First-principles data

compound; space group; method; result; expt.
pyrite-type platinum diarsenide; -; DFT-HSE06; "calculated least direct gap 1.44 eV; calculated band gap with spin-orbit coupling 0.64 eV"; band gap 0.55 eV
Y4Zr3N8; P4132; DFT-HSE06; "calculated least direct gap 1.84 eV; density 5.80 g/cm³; energy above competing phases 43 meV/atom"; -
In3Al3SiS8; C2; DFT-HSE06; calculated least direct gap 1.16 eV; -
nickel gallium sulfide; P-3m1; DFT-HSE06; calculated least direct gap 2.09 eV; smallest direct gap 1.71 eV (0 K, direct absorption edge against temperature)